Pd5CoSi2Ge in Amm2, #38, -3% axial strain in the [100] direction | MS2 | DOS within ~0.2 eV of EF 0.447 states/eV per atom
beta-FeB in Pnma | DFT-PBE | DOS within ~0.2 eV of EF 0.796 states/eV per atom | spin polarisation in the vicinity of the Fermi level -73.00 % | highest spin moment of any atom 1.220 μB [lab value: ordered moment 1.1 μB (for Fe, 4 K, magnetisation)]
Fe3CoMn3 in Cm, #8, biaxial ε∥ = +1%, (100) plane | DFT-PBEsol (remark: doubtful) | DOS within ~0.2 eV of EF 1.567 states/eV per atom | energy relative to the unstrained structure 3.014 meV/atom | mean biaxial stress (tension positive) 4.636 GPa
TaN in P-62m, #189, (10-10) plane strained biaxially by +1.5%, remaining dimensions unchanged | DFT-PBE | DOS within ~0.2 eV of EF 0.104 states/eV per atom | energy relative to the unstrained structure 11.49 meV/atom | mean biaxial stress (tension positive) 10.46 GPa
TaMoS4, sheet | DFT-PBE | DOS within ~0.2 eV of EF 0.443 states/eV per atom
Sb2Ga3As5 in Cm, #8 | r2SCAN+rVV10 (remark: doubtful: the cells may differ in a second way, such as a distortion that only some of them made, so their differences needn't come from the stated change) | DOS within ~0.2 eV of EF 0.236 states/eV per atom
Fe2Pt2Cu3 in I4/mmm, #139 | DFT-PBE | DOS within ~0.2 eV of EF 0.578 states/eV per atom | spin polarisation in the vicinity of the Fermi level -39.92 % | highest spin moment of any atom 2.846 μB
W2Co in Fmmm | DFT (r2SCAN) | DOS within ~0.2 eV of EF 0.506 states/eV per atom | average Fermi velocity 5.045 10⁵ m/s